[DFT-PBEsol] Ru2Ni [I4/mmm]: elastic Debye temperature = 524.9 K
[DFT-PBEsol] CaAg2Ga3 [P6/mmm], cell parameters taken from CaPd2Ga3: density of states within about 0.2 eV of the Fermi level = 0.242 states/eV per atom, Drude plasma energy (mean over directions) = 6.291 eV, Drude plasma energy (in the basal plane) = 6.318 eV, Drude plasma energy (along c) = 6.237 eV, resistivity times mean free path, ρλ (mean over directions) = 13.03 10⁻¹⁶ Ω m², resistivity times mean free path, ρλ (in the basal plane) = 12.84 10⁻¹⁶ Ω m²
[HISS] Cu4TiTe2S2 [Fmm2]: longitudinal speed of sound in a polycrystal = 4.015 km/s, transverse speed of sound in a polycrystal = 2.255 km/s, elastic Debye temperature = 271.0 K
[DFT-HSE06] CoNi5 [P2/m]: density of states within about 0.4 eV of the Fermi level = 0.342 states/eV per atom, spin polarisation near the Fermi level = -36.68 %, largest spin moment on one atom = 2.155 μB
[HSE06+D3] trigonal selenium [P3121], +1.5% axial strain in the [1-100] direction: calculated smallest direct gap = 2.419 eV; vs lab value: unstrained Se (P3221): smallest direct gap 1.95 eV (at an unstated temperature)
[PBEsol+D3(BJ)] MgHg2Te3 [Imm2], P = 2 GPa (remark: without LO-TO splitting): highest zone-center phonon = 285 cm⁻¹
[rVV10] Ca4Cl3FAt4 [I-42m]: formation energy = -2.22 eV per atom
[DFT-r2SCAN] YB2C2 [I4/mcm]: formation energy = -0.58 eV per atom
[PET-OMat-S (machine-learned potential)] TiWMoIr [F-43m]: formation energy = -0.33 eV per atom
[DFT (LDA)] InAlGa2P4 [Amm2]: calculated smallest direct gap = 1.314 eV
[DFT-r2SCAN] In3Al2As4Sb [R3m]: formation energy = -0.40 eV per atom
[HSEsol] La3Ga2 [I4/mmm], (001) in-plane biaxial strain of -3% (remark: doubtful: it relaxed to a cell whose proportions differ from the given one's by over 8%): volume = 29.2 Å³ per atom
[HISS] K3RbLi2Bi2 [Pm]: hole mass (harmonic mean over directions) = 1.523 m_e, shear modulus (Hill average) = 7.73 GPa, Young's modulus (Hill average) = 19.49 GPa, highest zone-centre vibration of the computed cell = 427.6 cm⁻¹, energy of mixing from Rb2LiBi and K2LiBi in the Cmcm structure = 2.231 meV/atom, Poisson's ratio (Hill average) = 0.260
[HSEsol] Sn11C [P3m1]: volume = 30.9 Å³ per atom
[DFT-HSE06] AlB2N3 [P63mc], P = 4 GPa: calculated band gap = 5.28 eV
[DFT-r2SCAN] Pb2MgSnS4 [P2/m], cell parameters taken from Pb2MgSnSe4: lowest optical phonon at the zone centre (negative if imaginary) = -92.12 cm⁻¹
[DFT-HSE06] Li2ZnSiS4 [Pmn21]: calculated band gap = 4.10 eV; vs lab value: Li2ZnSiS4 (orthorhombic): band gap 3.9 eV
[BEEF-vdW] Cd4SSe2Te [P4/mmm]: volume = 25.1 Å³ per atom
[DFT-PBEsol] Au2Ag3 [Immm]: bulk modulus = 141 GPa
[DFT-HSE06] Cd3HgSTe3 [P3m1], -0.5% uniaxial strain along [11-20]: calculated smallest direct gap = 0.352 eV
[DFT-PBEsol] WRuIr2 [I-4m2], cell parameters taken from WRuNi2: lowest optical phonon at the zone centre (negative if imaginary) = 182.3 cm⁻¹
[DFT-PBEsol] Nb2VS3 [R32]: volume = 14.5 Å³ per atom
[DFT-PBEsol] ordered Hf0.5Zr0.5Re2 [F-43m]: volume = 17.0 Å³ per atom
[DFT-r2SCAN] Cd3PBrI2 [Pm], +1.5% axial strain in the [010] direction: lowest optical phonon at the zone centre (negative if imaginary) = 23.55 cm⁻¹, mean electronic relative permittivity = 4.837, long-wavelength refractive index (mean over directions) = 2.199
[DFT-HSE06] Mn2N [P63/mmc], +1.2% biaxial strain in the (0001) plane: density of states within about 0.2 eV of the Fermi level = 0.448 states/eV per atom, energy relative to the unstrained cell = 5.625 meV/atom, mean in-plane stress, positive in tension = 8.335 GPa
[WC] Ca3Ni2O5 [Immm] (remark: doubtful: it includes the strain energy of another functional's geometry): formation energy = -2.32 eV per atom
[rVV10] HfZrSnSe6 [P312]: volume = 26.5 Å³ per atom
[r2SCAN+SOC] Nb5Al [Cmmm]: density of states within about 0.2 eV of the Fermi level = 0.860 states/eV per atom
[HSE03] CoPt8 [I4/mmm], (001) in-plane biaxial strain of +0.75%: volume = 15.0 Å³ per atom
[rVV10] L12 CrPt3 [Pm-3m]: formation energy = -0.21 eV per atom
[DFT-PBEsol] MnSnNi10 [C2/m] (remark: without LO-TO splitting): highest zone-center phonon = 304 cm⁻¹
[MN15-L] GaAl3N2Sb2 [Cmm2]: density of states within about 0.2 eV of the Fermi level = 0.200 states/eV per atom